DFT results

IrAgIn2 (space group Pmmm) by r²SCAN → mass density 12.06 g/cc, avg. NN distance rNN 2.864 Å, cell length a 3.078 Å, b lattice parameter 3.721 Å, lattice parameter c 6.370 Å, ⟨dNN⟩ (Ag site, 14-fold coordination) 3.114 Å
orthorhombic Al2Rh intermetallic (space group Pmmm) by r²SCAN → mass density 6.190 g/cc, avg. NN distance rNN 2.600 Å, cell length a 2.965 Å, b lattice parameter 3.371 Å, lattice parameter c 8.419 Å, ⟨dNN⟩ (Rh site, 12-fold coordination) 2.720 Å
monoclinic zirconium molybdenum sulfide ZrMo2S8 (space group C2/m) by r²SCAN+D3(BJ) → mass density 3.588 g/cc, avg. NN distance rNN 2.237 Å, cell length a 10.90 Å, b lattice parameter 7.442 Å, lattice parameter c 6.177 Å, β (conventional cell) 94.64 °
cubic LaZn4Pd intermetallic (space group F-43m) by r²SCAN → mass density 7.978 g/cc, avg. NN distance rNN 2.777 Å, cell length a 7.501 Å, ⟨dNN⟩ (Zn site, 6-fold coordination) 2.652 Å
monoclinic strontium calcium tin selenide Sr2CaSnSe4 (space group P2/m) by r²SCAN → mass density 4.649 g/cc, avg. NN distance rNN 3.044 Å, cell length a 7.508 Å, b lattice parameter 4.343 Å, lattice parameter c 7.550 Å, β (conventional cell) 109.4 °
CuAu-type InMg by r²SCAN → mass density 5.083 g/cc, avg. NN distance rNN 3.151 Å, cell length a 3.242 Å, lattice parameter c 4.325 Å, ⟨dNN⟩ (Mg site, 12-fold coordination) 3.181 Å; vs experimental value: a = 3.239, c = 4.392 Å (diffraction)
trigonal barium yttrium zinc germanide BaYZn2Ge2 (space group P-3m1) by r²SCAN → mass density 5.883 g/cc, avg. NN distance rNN 2.747 Å, cell length a 4.254 Å, ⟨dNN⟩ (Y site, 12-fold coordination) 3.136 Å
orthorhombic tungsten titanium silicide WTi2Si6 (space group C222) by r²SCAN → mass density 6.029 g/cc, avg. NN distance rNN 2.535 Å, cell length a 4.689 Å, b lattice parameter 8.118 Å, lattice parameter c 6.485 Å, ⟨dNN⟩ (Ti site, 10-fold coordination) 2.648 Å
rhombohedral In4GaAs2Bi3 (space group R3m) by r²SCAN → mass density 6.553 g/cc, avg. NN distance rNN 2.731 Å, cell length a 4.538 Å, lattice parameter c 55.66 Å, ⟨dNN⟩ (Bi site, 4-fold coordination) 2.835 Å
hexagonal magnesium iridium phosphide MgIrP (space group P-6m2) by r²SCAN → mass density 8.187 g/cc, avg. NN distance rNN 2.482 Å, cell length a 3.891 Å, lattice parameter c 3.828 Å, ⟨dNN⟩ (Ir site, 3-fold coordination) 2.247 Å
hexagonal AuAg intermetallic (space group P-6m2) by r²SCAN → mass density 14.49 g/cc, avg. NN distance rNN 2.905 Å, cell length a 2.905 Å, lattice parameter c 4.781 Å, ⟨dNN⟩ (Au site, 12-fold coordination) 2.912 Å
tetragonal ordered Mg0.5Zn0.5O (space group I41/amd) by r²SCAN → mass density 5.311 g/cc, avg. NN distance rNN 2.099 Å, cell length a 4.230 Å, lattice parameter c 8.505 Å, ⟨dNN⟩ (Zn site, 6-fold coordination) 2.130 Å
rhombohedral SrNi2Cd intermetallic (space group R-3m) by r²SCAN → mass density 6.158 g/cc, avg. NN distance rNN 2.618 Å, cell length a 4.376 Å, lattice parameter c 15.48 Å, ⟨dNN⟩ (Sr site, 2-fold coordination) 2.848 Å
Nb2VMn (space group Fm-3m) by r²SCAN → mass density 8.159 g/cc, avg. NN distance rNN 2.681 Å, cell length a 6.193 Å, ⟨dNN⟩ (V site, 8-fold coordination) 2.681 Å
cubic titanium nitride (space group Pm-3m) by r²SCAN → mass density 4.422 g/cc, avg. NN distance rNN 2.058 Å, cell length a 4.115 Å, ⟨dNN⟩ (Ti site, 4-fold coordination) 2.058 Å; vs experimental value: TiN (cubic, Fm-3m): density 5.4 g/cm³ (293 K)
tetragonal Hf3ZrCN2 (space group I4mm) by r²SCAN → mass density 11.54 g/cc, avg. NN distance rNN 2.247 Å, cell length a 4.560 Å, lattice parameter c 9.232 Å, ⟨dNN⟩ (Zr site, 5-fold coordination) 2.271 Å
trigonal aluminum indium arsenide AlIn5As6 (space group P-31m) by r²SCAN → mass density 6.472 g/cc, avg. NN distance rNN 2.768 Å, cell length a 6.828 Å, lattice parameter c 6.677 Å, average bond length from Al to its 6 closest atoms 2.713 Å, average bond length from In to its 6 closest atoms 2.846 Å
monoclinic K3Sc3Te5Se (space group Cm) by r²SCAN → mass density 4.255 g/cc, avg. NN distance rNN 3.002 Å, cell length a 7.370 Å, b lattice parameter 12.76 Å, lattice parameter c 8.410 Å, β (conventional cell) 107.0 °
K2PtF4 (space group P4/mmm) by r²SCAN → mass density 4.556 g/cc, avg. NN distance rNN 2.212 Å, lattice parameter c 3.489 Å, avg. 1NN shell distance (F site) 1.993 Å
monoclinic indium aluminum gallium nitride InAl4GaN6 (space group Cm) by r²SCAN → mass density 4.611 g/cc, avg. NN distance rNN 1.911 Å, cell length a 5.520 Å, b lattice parameter 9.571 Å, lattice parameter c 5.133 Å, β (conventional cell) 90.05 °
Ca2TaNO3 (space group Cmcm) by HSE06 → mass density 5.635 g/cc, avg. NN distance rNN 2.064 Å, cell length a 11.57 Å, b lattice parameter 5.792 Å, lattice parameter c 5.686 Å, ⟨dNN⟩ (Ca site, 8-fold coordination) 2.608 Å
rhombohedral rubidium monoxide (space group R-3m) by PBEsol → mass density 3.284 g/cc, avg. NN distance rNN 2.732 Å, cell length a 4.187 Å, lattice parameter c 37.35 Å, shortest Rb–X distance (X any atom) 2.727 Å; vs experimental value: Rb2O (Fm-3m): density 4 g/cm³
tetragonal CaPd2PSb (space group I4mm) by r²SCAN → mass density 6.860 g/cc, avg. NN distance rNN 2.614 Å, cell length a 4.322 Å, lattice parameter c 10.51 Å, ⟨dNN⟩ (Sb site, 5-fold coordination) 2.654 Å
trigonal W2MnS4Se2 (space group P3m1) by r²SCAN+rVV10 (remark: not the ground state) → mass density 6.741 g/cc, avg. NN distance rNN 2.433 Å, cell length a 3.220 Å, lattice parameter c 19.45 Å, ⟨dNN⟩ (Mn site, 6-fold coordination) 2.464 Å